First-principles data

CrBr3 in R-3
functional: LDA+U
largest single-site spin moment (m_max): 3.025 μB
experimental value: ordered moment 2.83 μB (rhombohedral BiI3 type, for Cr, polarized neutron diffraction)

MgZnGe2O6 in R3, Sb substituting for Ge (site 2 of 2), 1 in 8
functional: DFT (PBEsol)
lattice parameter a: 5.042 Å
lattice parameter c: 13.91 Å
average distance from the dopant site to its 6 nearest neighbors: 2.051 Å
relative variation of the volume per atom: 3.159 %

ordered CdSe0.75S0.25 in P-43m, no. 215
functional: DFT (PBEsol)
Hill-averaged shear modulus GH: 15.60 GPa
aggregate Young's modulus Y (VRH): 42.73 GPa
excess enthalpy over a mechanical mixture of F-43m CdSe and F-43m CdS: 4.210 meV atom⁻¹
Poisson's ratio from the Hill-averaged bulk and shear moduli: 0.369
polycrystalline longitudinal elastic wave velocity vl: 3.715 km/s
transverse wave speed cT in a polycrystalline solid: 1.691 km/s

ordered TaAs0.5P0.5 in Imm2, no. 44, (010) face, 6.8 Å thick
functional: DFT (PBEsol)
workfunction: 4.80 eV